DFT results

PET-OMAD-S+D3(BJ) (machine-learned potential) predicts that GaAl₂Sb₃ (P3m1, #156) (biaxially strained by +0.8% in the (101̄0) plane) has an energy difference ΔE with respect to the unstrained lattice of 1.168 meV per atom and an average in-plane stress (σ_xx + σ_yy)/2 (tensile > 0) of 0.834 GPa.
PBEsol gives NiSi2 (Fm-3m) (-3% uniaxial strain along [110], other dimensions held) (remark: without LO-TO splitting) a highest-frequency Γ mode without LO–TO splitting of 364 cm^-1.
GLLB-SC gives Hg₂ZnTe₃ (C2, #5) (biaxially strained by +2% in the (001) plane) an orientationally averaged effective hole mass (harmonic average) of 0.487 m₀.
PBE gives IrSi (P2₁3, #198) a mean atomic volume of 14 Å3/atom. As measured, IrSi (Pnma) has a volume of 13.99 Å³/atom (diffraction).
r²SCAN+rVV10 predicts that SnS₂ (Fd3̄m, #227) has a ν_H of 0.232, a longitudinal sound velocity v_l (polycrystalline) of 4.545 km/s, a transverse acoustic velocity v_T in polycrystalline form of 2.686 km/s and a Debye temperature Θ_D from the average sound velocity of 310.9 K.
PBE predicts that breithauptite (NiSb) (P6₃/mmc, #194) (biaxially strained by +1.5% in the (0001) plane) has a lattice strain perpendicular to the (0001) planes of -1.249 %.
rev-vdW-DF2 predicts that Pb3Ta3C4Ge2 (P3m1) (on the lattice of Sn3Ta3C4Ge2) has a theoretical band gap E_g of 0.0 eV.
PBEsol gives a two-dimensional crystal of Sb₂S₃ (biaxial strain ε_∥ = -1.5%) a theoretical E_g^dir of 1.279 eV.
TPSS predicts that Ti3NbCo12 (Cmmm) (-2.25% biaxial strain in the (010) plane) has a DOS within ~0.4 eV of E_F of 1.113 states/eV per atom, an energy difference ΔE with respect to the unstrained lattice of 19.53 meV per atom and an average in-plane stress (σ_xx + σ_yy)/2 (tensile > 0) of -12.32 GPa.
PBEsol gives PbSi₅ (C2/m, #12) (biaxially strained by +1% in the (010) plane) a mean atomic volume of 23 Å3/atom.
r²SCAN+rVV10 gives HfPtSe₂Te₂ (Pm, #6) (remark: doubtful: it includes the strain energy of another functional's geometry) a formation energy of -0.8 eV per atom.
GFN1-xTB (tight binding) gives HfTi₅N₆ (P1̄, #2) (biaxially strained by -2.4% in the (100) plane) an energy difference ΔE with respect to the unstrained lattice of 13.89 meV per atom and an average in-plane stress (σ_xx + σ_yy)/2 (tensile > 0) of -11.52 GPa.